{"compound": "NaInO2", "space_group": "R-3m", "system": "on the r2SCAN structure", "experiment": "band gap = 3.9 eV (rhombohedral delafossite, powder, diffuse reflectance spectroscopy)", "method": "LC-ωPBE", "theoretical band gap [eV]": 8.91}
{"compound": "tetragonal yttrium lithium fluoride", "space_group": "I4₁/a", "experiment": "volume = 11.93 Å³/atom (diffraction)", "method": "B3LYP", "average volume per atom [Å³/atom]": 12.2}
{"compound": "tetragonal holmium orthovanadate", "space_group": "I4₁/amd", "experiment": "C11 = 246.4 GPa", "method": "HSE06+D3", "rigidity modulus μ of the isotropic aggregate [GPa]": 57.6, "aggregate Young's modulus [GPa]": 153, "Poisson coefficient ν in the isotropic approximation": 0.333, "elastic stiffness constant C11 [GPa]": 282, "elastic stiffness constant C12 [GPa]": 54.4, "elastic stiffness constant C13 [GPa]": 94.3}
{"compound": "hexagonal ordered Mg₀.₇₅Cd₀.₂₅", "space_group": "P6₃/mmc", "experiment": "formation enthalpy = -22.6 kJ/mol for CdMg3 (298 K)", "method": "rev-vdW-DF2", "E_form [eV per atom]": -0.08}
{"compound": "monoclinic Pt₃Ta", "space_group": "P2₁/m", "method": "optB88-vdW", "lattice constant a [Å]": 4.932, "b [Å]": 5.605, "cell length c [Å]": 9.397, "crystallographic angle β [°]": 100.61}
{"compound": "B1 strontium sulphide", "experiment": "band gap = 4.32 eV (an indirect gap, at an unstated temperature)", "method": "PBE0", "theoretical band gap [eV]": 4.15}
{"compound": "hexagonal CRe₂", "space_group": "P6₃/mmc", "method": "r2SCAN0", "average volume per atom [Å³/atom]": 11.3}
{"compound": "orthorhombic chromium diantimonide", "space_group": "Pnnm", "method": "LAK", "E_form [eV per atom]": 0.02}
{"compound": "hexagonal pentatitanium trisilicide", "experiment": "shear modulus = 96 GPa (single crystal, Hill average of elastic constants measured by resonance), Young's modulus = 235 GPa (polycrystal, nanoindentation at 50 mN), Poisson's ratio = 0.22 (hexagonal D88 (Mn5Si3 type), single crystal, derived from measured single-crystal elastic constants), C11 = 285 GPa (hexagonal Ti5Si3, 298 K), C12 = 106 GPa (single crystal, rectangular parallelepiped resonance), C13 = 53.4 GPa (single crystal, rectangular parallelepiped resonance)", "method": "revPBE", "rigidity modulus μ of the isotropic aggregate [GPa]": 91.7, "aggregate Young's modulus [GPa]": 224, "Poisson coefficient ν in the isotropic approximation": 0.222, "elastic stiffness constant C11 [GPa]": 272, "elastic stiffness constant C12 [GPa]": 106, "elastic stiffness constant C13 [GPa]": 50.6}
{"compound": "cubic MnO₄V₂", "space_group": "Fd3̄m", "experiment": "saturation moment per atom = 0.3 μB (spinel, 4.2 K)", "method": "revPBE+D3", "remark": "D3 may have made this false", "net spin moment [Bohr magnetons per atom]": 0.14}
{"compound": "Ba4B11O20F", "space_group": "Cmc21", "method": "BEEF-vdW", "theoretical minimum direct band gap [eV]": 5.03}
{"compound": "monoclinic tungsten dioxide", "space_group": "P2₁/c", "experiment": "formation enthalpy = -562.8 kJ/mol", "method": "HSE06+D3", "E_form [eV per atom]": -1.84}
{"compound": "tetragonal lanthanum oxytelluride", "space_group": "I4/mmm", "method": "r2SCAN0", "theoretical minimum direct band gap [eV]": 4.01}
{"compound": "CrB-type nickel monoboride", "experiment": "volume = 8.02 Å³/atom (diffraction)", "method": "BLYP", "average volume per atom [Å³/atom]": 8.5}
{"compound": "C₂GeTi₃ MAX phase", "method": "r2SCANh", "net spin moment [Bohr magnetons per atom]": 0.03}
{"compound": "NdB6", "space_group": "Pm-3m", "experiment": "formation enthalpy = -327 kJ/mol (at 298 K)", "method": "LAK", "E_form [eV per atom]": -0.52}